{"formula": "K", "case": "(110) film, about 11 Å thick, with Pb for the outermost K", "xc": "PBE", "average nearest-neighbor distance [Å]": 3.279, "thickness t measured between outermost atomic centres [Å]": 3.940, "distance from a substituent to the closest unsubstituted atom of the slab [Å]": 3.279}
{"formula": "Bi3SbS2Te3Se", "sg": "Cm, No. 8", "xc": "r²SCAN+D3(BJ)", "mh* (harmonic average over directions) [m_0]": 0.157, "Bi3SbS2Te4–Bi3SbS2Se4 mixing energy (Cm endmembers as reference) [meV/atom]": 7.848}
{"formula": "La3Ag4Sn4", "sg": "C2/m", "case": "Ba substituting for La (6-fold site), 1 in 9", "xc": "MACE-MPA-0 (machine-learned potential)", "substitution energy [eV]": 0.6}
{"formula": "spinel In2MgO4", "sg": "Fd-3m, No. 227", "case": "neutral magnesium vacancy, 28-atom host supercell", "xc": "r2SCAN", "average outward displacement of the defect's nearest neighbors [Å]": 0.183, "maximum host-atom displacement [Å]": 0.186}
{"formula": "Ta", "sg": "Im-3m", "case": "neutral O interstitial, 32-atom cell", "xc": "PBE", "electronic DOS in a window of about ±0.4 eV centered on the Fermi energy [states/eV per atom]": 1.139}
{"formula": "IrTiO4", "sg": "Cmmm, No. 65", "xc": "CHGNet 0.3.0 (machine-learned potential)", "volume [Å³/atom]": 11}
{"formula": "Al4N2SbP", "sg": "Pm", "case": "neutral P-on-Sb antisite, 32-atom cell", "xc": "PBEsol", "electronic DOS in a window of about ±0.4 eV centered on the Fermi energy [states/eV per atom]": 0.117}
{"formula": "SnSi3", "sg": "P3m1, No. 156", "case": "phosphorus substituting for tin, substituted fraction x = 1/9", "xc": "PBE", "remark": "doubtful: the moment doesn't fit the electron count, so bands are partly filled on this k-mesh", "net spin magnetization integrated over the cell [Bohr magnetons]": 0.650, "largest local spin magnetic moment μ_spin [Bohr magnetons]": 0.009}
{"formula": "CdZnBe10O12", "sg": "P1, No. 1", "xc": "PBE+D3(BJ)", "volume [Å³/atom]": 8}
{"formula": "Ga3InS4", "sg": "P3m1, No. 156", "case": "lead substituting for indium, substituted fraction x = 1/4", "xc": "r²SCAN+rVV10", "substitution energy [eV]": 2.0}
{"formula": "InScY2N4 (100)", "sg": "I4/mmm, No. 139", "case": "t_film = 9.5 Å", "xc": "PBE0", "electron affinity χ [eV]": 2.3}
{"formula": "beta-Ge3N4", "sg": "P63/m", "case": "(0001) surface, 7.8 Å film", "xc": "LDA", "remark": "doubtful: it includes the strain energy of another functional's geometry", "specific surface energy [J/m^2]": 2.3}
{"formula": "Ti2CN (10-10)", "sg": "R-3m, No. 166", "case": "t_film = 4.3 Å", "xc": "PBEsol", "electron work function [eV]": 4.3}
{"formula": "Ga2TeS", "case": "sheet", "xc": "HSE06@PBE", "electron affinity χ [eV]": 3.8}
{"formula": "Ge3Sn", "sg": "P-4m2, No. 115", "xc": "optB88-vdW", "electronic DOS in a window of about ±0.4 eV centered on the Fermi energy [states/eV per atom]": 0.059}
{"formula": "WMgO4", "sg": "I4_1/amd, No. 141", "experiment": "WMgO4 (P2/c): optical gap = 4.17 eV (at an unstated temperature, by ultraviolet–visible spectroscopy, on a sample made by solid-state reaction)", "xc": "RPBE", "computed energy band gap [eV]": 4.4}
{"formula": "TiSc2SiO7 (010)", "sg": "Cm, No. 8", "case": "t_film = 4.3 Å", "xc": "WC", "electron affinity χ [eV]": 2.1}
{"formula": "In4TeSeS2", "sg": "P3m1, No. 156", "case": "arsenic substituting for tellurium, substituted fraction x = 1/4", "xc": "PET-OMat-S (machine-learned potential)", "remark": "doubtful: it includes the strain energy of another functional's geometry", "substitution energy [eV]": 1.0}
{"formula": "Sn4Se3S5", "sg": "Cm, No. 8", "case": "ultrathin sheet, 1 layer thick", "xc": "PET-OMat-S+D3(BJ) (machine-learned potential)", "ΔEf [eV atom⁻¹]": -0.4}
{"formula": "AlScMgO4 (11-20)", "sg": "R3m, No. 160", "case": "t_film = 4.9 Å", "xc": "PBE", "ionization potential (IP) [eV]": 5.4}
{"formula": "θ-Al2O3 (110)", "case": "t_film = 11.4 Å", "experiment": "Al2O3 (phase not stated): electron affinity = 1 eV", "xc": "vdW-DF-cx", "electron affinity χ [eV]": 3.4}
{"formula": "Ag2F", "sg": "P-3m1", "case": "B substituting for F, 1 in 9", "xc": "LDA", "electronic DOS in a window of about ±0.4 eV centered on the Fermi energy [states/eV per atom]": 0.183}
{"formula": "GeSb2S4", "sg": "R3m, No. 160", "xc": "r²SCAN+rVV10", "cell length a [Å]": 3.836, "c-axis lattice parameter [Å]": 38.41}
{"formula": "SnO2", "sg": "P3_121, No. 152", "experiment": "SnO2 (cassiterite, P42/mnm): density = 6.9 g/cm³ (average for mineral)", "xc": "PBEsol", "cell length a [Å]": 5.228, "c-axis lattice parameter [Å]": 6.254, "density [g/cm^3]": 5.072, "average nearest-neighbor distance [Å]": 1.956, "shortest interatomic distance d_min [Å]": 1.956}